intermetallic TiNbWAl [P4mm], at a pressure of 7.5 GPa; vdW-DF3-opt2; V/N: 15.6 Å³ per atom
intermetallic Sr₂Ag₂Al [Immm]; r2SCAN+SOC; V/N: 27.1 Å³ per atom
copper phosphide (Cu₃P) [Pm-3m]; PBEsol; V/N: 20.0 Å³ per atom; vs lab value: Cu3P (P63cm): volume = 12.61 Å³/atom (diffraction)
MgTe [Fm-3m], +1% biaxial strain in the (001) plane; r2SCAN; V/N: 26.6 Å³ per atom; vs lab value: unstrained MgTe (P63mc): volume = 32.42 Å³/atom (diffraction)
In₂STe₂ [Imm2]; HISS; V/N: 33.5 Å³ per atom
cobalt aluminum silicide (Co₂Al₂Si) [P-3m1]; vdW-DF3-opt2; V/N: 12.8 Å³ per atom
magnesium silver tin sulfide (MgAg₂SnS₄) [P-42m]; r2SCAN+D3(BJ); V/N: 23.4 Å³ per atom
OF₂ [I4₁/amd], at a pressure of 1 GPa; PBEsol+D3; V/N: 13.3 Å³ per atom
PdCs₂F₃Cl [Amm2]; PBEsol; V/N: 25.6 Å³ per atom
Na2AlI3 [Immm]; LDA; V/N: 32.1 Å³ per atom
InGeCrF₆ [P3], uniaxial strain ∥ [11-20]: -0.75%; r2SCAN+rVV10; V/N: 15.9 Å³ per atom
V₂Rb₂Br₃Cl₃ [Pm]; MACE-MPA-0 (machine-learned potential) (remark: not the ground state); V/N: 29.6 Å³ per atom
lanthanum aluminum gallium germanide (La₆Al₃GaGe₂) [C2]; HSE03; V/N: 28.4 Å³ per atom
B₂AsSb [R3m], +1.6% equibiaxial strain in (0001); r2SCAN; V/N: 16.4 Å³ per atom
scandium indium aluminum nitride (Sc₂InAlN₄) [C2/m], uniaxial strain ∥ [100]: -1.6%; BEEF-vdW; V/N: 11.1 Å³ per atom
Hf₂NbSiC₄ [P3m1]; HISS; V/N: 13.9 Å³ per atom
potassium sodium arsenide (K₂NaAs) [F-43m]; PBEsol; V/N: 28.3 Å³ per atom
intermetallic MnRh₂Al₃ [P4/mmm], +3% equibiaxial strain in (110); MACE-MPA-0 (machine-learned potential); V/N: 13.9 Å³ per atom
intermetallic TiCu₂Zn [Fm-3m]; r2SCAN; V/N: 13.1 Å³ per atom
intermetallic Zr₂Pt₂GaBi [I-42d]; r2SCAN; V/N: 21.4 Å³ per atom
beryllium zinc mercury sulfide (Be₂ZnHgS₄) [P-42m]; LDA; V/N: 17.3 Å³ per atom
LiLa2C3O9F [P-6m2]; PBEsol; V/N: 11.6 Å³ per atom
lanthanum lutetium tantalum oxide (LaLuTa₂O₈) [C2]; HSE06; V/N: 12.8 Å³ per atom
intermetallic Fe₃Al [Fm-3m], +3.6% equibiaxial strain in (111); PBEsol; V/N: 12.0 Å³ per atom
cobalt chromium selenide (Co₂CrSe₄) [P-42m]; rVV10; V/N: 21.7 Å³ per atom
ZnInTlMgF₆ [F-43m]; AM05+U; V/N: 13.5 Å³ per atom
LuMg5Pd3Zn3 [Imm2]; r2SCAN; V/N: 17.2 Å³ per atom
Hf3Ta2NbC6 [P-3m1]; rSCAN; V/N: 11.7 Å³ per atom
SnGa₂SiSe₂ [R3m]; rVV10; V/N: 27.0 Å³ per atom
intermetallic Ta₂RuAl₃ [R-3m]; PET-OMAD-S (machine-learned potential); V/N: 15.1 Å³ per atom
CaTiIrIn [F-43m]; N12; V/N: 17.9 Å³ per atom
Zn5S4Te [I-4m2]; PBEsol; V/N: 20.8 Å³ per atom